Computed values

crystal & space group & system & functional & volume per atom [Å^3/atom] & measured \\
\hline
BaGaAs & No. 156 & - & LDA & 26.8 & - \\
TiNbGe & Ima2 & - & PBEsol & 16.2 & - \\
TiMo3S2Se6 & P3m1 & -3% biaxial strain in the (0001) plane & rVV10 & 20.0 & - \\
Ti6Mn3TlIn2 & No. 65 & - & HSE06 & 15.9 & - \\
zinc-blende CdTe & F-43m & - & r2SCAN & 35.2 & volume 34.01 Å³/atom (diffraction) \\
YNi2GeSb & I4mm & - & PBEsol & 17.3 & - \\
HfZr2Pt3Sn3 & No. 38 & - & HSE06 & 19.7 & - \\
LaMnNbO6 & P312 & - & MS0 & 13.1 & - \\
Ti2Ag & No. 139 & uniaxial strain ∥ [100]: +1% & HSE06 & 17.2 & - \\
Sr3W2O9 & No. 166 & - & PBEsol+D3(BJ) & 12.3 & - \\
Mg2Y3Hf & No. 123 & - & HSE06 & 27.7 & - \\
MgZn3Se2Te2 & No. 156 & under 6 GPa pressure & r2SCAN & 24.3 & - \\